Compound  Space group  Case  Functional  Remark  Result  experimental value
B4 zinc monoxide  -  -  revPBE  -  computed smallest direct gap 0.890 eV  band gap 3.35 eV (hexagonal)
YPbPI2  P-6m2  -  PBE0  -  computed band gap 1.75 eV  -
C2MoTa  R-3m, No. 166  -  WC  -  density of states within about 0.2 eV of the Fermi level 0.438 states/eV per atom; mean Fermi velocity 5.886 10⁵ m/s  -
aluminium thiophosphate  P-42c, No. 112  -  HSE06@PBE  -  computed smallest direct gap 3.935 eV  -
hexagonal GST147  -  biaxially strained by -1% in the (0001) plane  rVV10  -  volume 32.8 Å³ per atom  -
BiCdPRu  R3m, No. 160  -  PET-OMAD-S (machine-learned potential)  -  shear modulus (Hill average) 12.62 GPa; Young's modulus (Hill average) 35.75 GPa; elastic constant C11 94.56 GPa; elastic constant C12 61.16 GPa; elastic constant C13 62.56 GPa; elastic constant C33 84.57 GPa  -
InAlPSb  R3m  -  DFT-PBE  -  shear modulus (Hill average) 29.18 GPa; Young's modulus (Hill average) 73.96 GPa; elastic constant C11 97.53 GPa; elastic constant C12 33.24 GPa; elastic constant C13 27.29 GPa; elastic constant C33 105.8 GPa  -
Cu2Co3Ni3  R-3m  -  EAM (force field)  -  volume 11.4 Å³ per atom  -
BST 50/50  P4/mmm, No. 123  -0.5% [001] uniaxial strain  DFT-PBE  -  energy relative to the unstrained cell 0.283 meV/atom; uniaxial stress, positive in tension -1.239 GPa  -
Cd3S2Se2Zn  R3m, No. 160  biaxially strained by -1.5% in the (11-20) plane  DFT-PBEsol  -  strain normal to the (11-20) plane 1.606 %  -
CuPt-ordered AsIn2P  R3m, No. 160  -0.5% [0001] uniaxial strain  DFT (LDA)  -  lowest optical phonon at the zone centre (negative if imaginary) 45.84 cm⁻¹  -
Al8CaCdCo2  Cmmm, No. 65  -  DFT-PBE  -  formation energy -0.28 eV per atom  -
cubic perovskite SrNbO3  Pm-3m  -0.75% biaxial strain in the (001) plane  DFT-PBEsol  -  volume 12.9 Å³ per atom  unstrained SrNbO3 (Pnma): volume 13.07 Å³/atom (diffraction)
C3GePb3Sn  Pm, No. 6  biaxially strained by +1% in the (100) plane  LAK  -  density of states within about 0.2 eV of the Fermi level 0.149 states/eV per atom  -
CdCrF4  I4/mcm, No. 140  -  PET-OMat-S (machine-learned potential)  -  shear modulus (Hill average) 31.70 GPa; Young's modulus (Hill average) 84.50 GPa; elastic constant C11 118.8 GPa; elastic constant C12 63.18 GPa; elastic constant C13 59.91 GPa; elastic constant C33 160.3 GPa  -
aluminium antimonide  -  sheet, uniaxial strain of +1.5% in the sheet plane, transverse to the shortest primitive vector  DFT-PBEsol  -  mean distance to the nearest neighbour 2.791 Å; height between the outermost atoms 5.925 Å; shortest distance from Al to its first shell of neighbours 2.772 Å; longest distance from Al to its first shell of neighbours 2.812 Å; transverse strain in the plane -1.216 %  -
TaWC2  R-3m  -  DFT-PBEsol  -  formation energy -0.26 eV per atom  -
zinc indium selenide  Aem2, No. 39  -  SevenNet-0+D3(BJ) (machine-learned potential)  -  bulk modulus 35 GPa  -
indium(II) sulfide  R3m, No. 160  -  r²SCAN+rVV10  without LO-TO splitting  highest zone-center phonon frequency 296 cm⁻¹  InS (Pnnm): highest zone-centre phonon 317.6 cm⁻¹ (single crystal, 300 K, Raman scattering)
MoSi6W2  C2/m, No. 12  biaxially strained by +1% in the (010) plane  r²SCAN+SOC  -  density of states within about 0.2 eV of the Fermi level 0.076 states/eV per atom; energy relative to the unstrained cell 4.452 meV/atom; mean in-plane stress, positive in tension 5.239 GPa  -
PtIn2  Fm-3m  -  PET-MAD-S 1.6 (machine-learned potential)  -  bulk modulus 88 GPa  -
NbS2Se2Sn  P3m1, No. 156  at 8 GPa  PBE+D3(BJ)  -  change in volume -11.07 %  -
C2HfMoO8  I-4m2, No. 119  at 1.5 GPa  DFT-PBEsol  -  volume 9.0 Å³ per atom  -
defect chalcopyrite cadmium gallium telluride  I-4, No. 82  -  DFT-PBEsol  -  computed smallest direct gap 0.955 eV  -
TiMo  Cmmm  -  LAK  -  density of states within about 0.2 eV of the Fermi level 1.170 states/eV per atom; mean Fermi velocity 4.277 10⁵ m/s  -
O6Sr2TiZr  P4/mcc, No. 124  -  DFT-PBEsol  -  volume 12.8 Å³ per atom  -
GeO8SiSn4  P3m1, No. 156  -  HSE06@PBE  -  computed band gap 2.15 eV  -
GeTa2Te  Imm2, No. 44  biaxially strained by +3% in the (010) plane  DFT-PBE  -  density of states within about 0.2 eV of the Fermi level 0.247 states/eV per atom; mean Fermi velocity 3.941 10⁵ m/s; energy relative to the unstrained cell 22.78 meV/atom; mean in-plane stress, positive in tension 6.008 GPa  -
BaI3K  P4/mbm, No. 127  -  DFT-r2SCAN  -  mean electron effective mass 0.40 electron masses  -
ReO3-type tungstia  -  -  DFT-PBE  -  volume 13.8 Å³ per atom  WO3 (P21/c): volume 13.24 Å³/atom (diffraction)
SiGe  Pmma  -  DFT (LDA)  -  volume 20.6 Å³ per atom  -
Ga2InBAs4  Pm  -  PET-OMAD-S (machine-learned potential)  -  volume 21.5 Å³ per atom  -